Computed values

Q: What does DFT (r2SCAN) give for CdHgSeTe4Zn3 [Pm, monoclinic]?
A: The V/N is 30.0 Å³/atom.

Q: What does DFT (r2SCAN) give for LaYPt4Ni6 [Immm] (spins ferromagnetic)?
A: The net magnetic moment μ is 0.32 μ_B/atom.

Task: estimate the DFT (r2SCAN) result for Ge4Sc3 [Cmcm, orthorhombic].
Answer: V/N 19.0 Å³/atom

Q: What does GAM give for Ir3W [Pm-3m, cubic]?
A: The density of states N(E) averaged over approximately EF ± 0.2 eV is 0.725 states/eV per atom and the ⟨vF⟩ is 4.254 10⁵ m/s.

Task: estimate the hybrid DFT (HSE06) result for CdS5Se3Zn7 [P3m1, trigonal].
Answer: calculated direct gap Eg,dir 2.418 eV

Q: What does DFT-LDA give for Ag2F12Mg [P-4m2, tetragonal] (remark: doubtful)?
A: The orientationally averaged effective hole mass (harmonic average) is 5.680 mₑ.

Task: estimate the hybrid DFT (HSE06) result for Sc8Si [I4/mmm, tetragonal] (on the lattice of Hf8Si).
Answer: calculated bandgap 0.00 eV

Task: estimate the DFT (PBEsol) result for CaCu2SiTe4 [I-42m, tetragonal].
Answer: electron effective mass m* 0.52 mₑ

Task: estimate the PET-OMat-S (machine-learned potential) result for CoV [Pm-3m, cubic].
Answer: V/N 12.2 Å³/atom

Task: estimate the rVV10 result for C10H10Cl4N2Pt [C2/m, monoclinic] (at 1.5 GPa).
Answer: V/N 10.9 Å³/atom
Experiment gives C10H10Cl4N2Pt (C2/m) at ambient pressure a volume of 11.74 Å³/atom (173 K, diffraction).

Task: estimate the DFT (r2SCAN) result for AuCaIn [Pnma, orthorhombic] (at 1 GPa).
Answer: V/N 23.6 Å³/atom
Experimentally, AuCaIn (Pnma) at ambient pressure has a volume of 23.72 Å³/atom (diffraction).

Q: What does r2SCAN+D3(BJ) give for Hf2Zr2NbS10 [P3m1] (at 1.5 GPa)?
A: The V/N is 21.0 Å³/atom.

Task: estimate the LAK result for Ge2H12B2N2 [P21/c] (at 2 GPa).
Answer: electron effective mass m* 0.60 mₑ

Q: What does RPA@r2SCAN give for MoPdTaTi [P4mm, tetragonal]?
A: The enthalpy of formation is -0.30 eV/atom.

Q: What does hybrid DFT (HSE06) give for Fe2NiSn3 [Cmmm, orthorhombic]?
A: The net magnetic moment μ is 0.92 μ_B/atom.

Q: What does DFT (r2SCAN) give for Ge2NbSi4W2 [Fmm2, orthorhombic] (-0.75% uniaxial strain along [010])?
A: The cell length a is 4.638 angstrom, the b-axis lattice constant is 7.975 angstrom, the lattice parameter c is 13.89 angstrom, the D_calc is 9.287 g/cm^3, the mean NN distance is 2.628 angstrom and the minimum first-shell distance around Si is 2.607 angstrom.